We ran rev-vdW-DF2 on Mn2SbP2 (P6_3/mmc) and found that its magnetization M is 0.79 Bohr magnetons per atom.
When SiPBr (Ima2) is calculated with PBE+D3(BJ), the theoretical lowest direct bandgap is 1.257 eV.
We ran GFN1-xTB (tight binding) on SnSi5C6 (Cm) and found that its theoretical band gap Eg is 1.73 eV.
We ran PBEsol on B2NP (P3m1) (remark: without LO-TO splitting) and found that its highest optical phonon frequency at Γ is 968 1/cm.
When calcium magnesium antimonide (CaMg2Sb2) (P-3m1) (uniaxial [1-100] strain of +2.4%) is calculated with PBEsol, the electron effective mass m* is 0.29 m_e.
We ran PBE on intermetallic PdAu (Fd-3m) (remark: doubtful: it includes the strain energy of another functional's geometry) and found that its total-energy difference E − E(ordered R-3m) is -1.497 meV per atom.
We ran PET-OMAD-S (machine-learned potential) on ordered Ga0.5Sc0.5N (Cm) and found that its ΔHf is -1.15 eV per atom.
When GeSi3C3Sn (Pm) is calculated with MS2 (remark: doubtful: it includes the strain energy of another functional's geometry), the ΔHf is 0.50 eV per atom.
We ran PBE+D3(BJ) on nevskite (bismuth monoselenide) (P-3m1) (under biaxial strain of -1.5% in the (0001) plane) (remark: doubtful) and found that its strain energy Es is 3.227 meV per atom.
We ran LDA on ZrSnS2Se2 (P3m1) (in the TiSnS2Se2 lattice) (remark: doubtful: the gap is so narrow that the bands may be crossed or inverted) and found that its theoretical lowest direct bandgap is 0.917 eV.
We ran PBEsol on Mo3Fe3SnGe (Pm) (remark: doubtful: it includes the strain energy of another functional's geometry) and found that its ΔHf is 0.11 eV per atom.
When intermetallic TaAl (P4/mmm) is calculated with r²SCAN, the average vF is 5.736 10⁵ m/s.
When InGaSe2Te (R3m) is calculated with r²SCAN+D3(BJ), the ΔHf is -0.44 eV per atom.
When sillimanite (Al2SiO5) (Pnma) is calculated with r²SCAN, the electron effective mass m* is 0.43 m_e.
When GaAlPAs (R3m) is calculated with GW (G0W0 from PBEsol), the theoretical band gap Eg is 2.05 eV.
When PbSi5N8 (R-3m) (+1.5% biaxial strain in the (0001) plane) is calculated with PBEsol, the lowest optical phonon frequency at Γ (imaginary shown as negative) is 121.2 1/cm.
We ran PBE on cubic perovskite SRO and found that its ΔHf is -1.78 eV per atom.
We ran LAK on ordered In0.5Ga0.5P0.5As0.5 (P-4m2) (under biaxial strain of -0.75% in the (001) plane) and found that its electron effective mass m* is 0.08 m_e.
When Ga3N2As (P3m1) is calculated with PBEsol, the ΔHf is -0.21 eV per atom.
We ran PBE+D3(BJ) on ordered W0.5Mo0.5Te2 (P2_1/m) and found that its ΔHf is -0.16 eV per atom.
When bismuth ruthenium oxide (BiRuO3) (P4mm) is calculated with rev-vdW-DF2, the density of states within about 0.2 eV of the Fermi energy is 0.504 states/eV per atom.
When cesium rubidium tin fluoride (CsRbSnF6) (P3m1) is calculated with PBE0, the theoretical lowest direct bandgap is 8.573 eV.
When MgGeN2 (Pna21) is measured, the band gap is 4.28 eV (film, optical transmittance). We ran GLLB-SC on MgGeN2 (R-3m) (+1.6% uniaxial strain along [0001]) and found that its theoretical lowest direct bandgap is 4.187 eV.
We ran MACE-MPA-0 (machine-learned potential) on potassium scandium hafnium oxide (KScHf2O6) (Amm2) and found that its cell volume per atom is 14.1 Å³/atom.
When CsCl-type CuZr is calculated with revPBE, the cell volume per atom is 17.6 Å³/atom.
When α-germanium monosulfide is calculated with PET-MAD-S 1.6 (machine-learned potential) (remark: doubtful: it includes the strain energy of another functional's geometry), the E − E_rocksalt is -92.79 meV per atom.
We ran PBE on SiGe (P63/mmc) and found that its polycrystalline longitudinal sound velocity is 4.877 km s⁻¹, its polycrystalline transverse sound velocity is 2.419 km s⁻¹ and its Debye temperature ΘD from the average sound velocity is 306.1 K.
When magnesium gallium aluminum selenide (MgGaAlSe4) (I-4) is calculated with LDA, the cell volume per atom is 24.3 Å³/atom.
When ordered Zr0.5Ti0.5Si0.5Ge0.5 (Pm) is calculated with PET-OMAD-S (machine-learned potential) (remark: without LO-TO splitting), the highest optical phonon frequency at Γ is 372 1/cm.
As measured, GaAs (F-43m) has a Poisson's ratio of 0.25, a Vickers hardness of 6.8 GPa (load 0.5 N, 295 K), a longitudinal speed of sound of 5.24 km/s and a transverse speed of sound of 3.35 km/s (300 K). When wurtzite gallium arsenide is calculated with PBE, the elastic stiffness c33 is 138.7 GPa, the elastic stiffness c44 is 32.38 GPa, the Voigt-Reuss-Hill Poisson ratio ν_VRH is 0.231, the HV (empirical estimate) is 6.033 GPa, the polycrystalline longitudinal sound velocity is 4.748 km s⁻¹ and the polycrystalline transverse sound velocity is 2.809 km s⁻¹.
We ran MS2 on lead germanide (Pb3Ge5) (P3m1) and found that its ΔHf is 0.27 eV per atom.
We ran PBEsol on PtPb3Se2Te2 (Pm) and found that its cell volume per atom is 29.2 Å³/atom.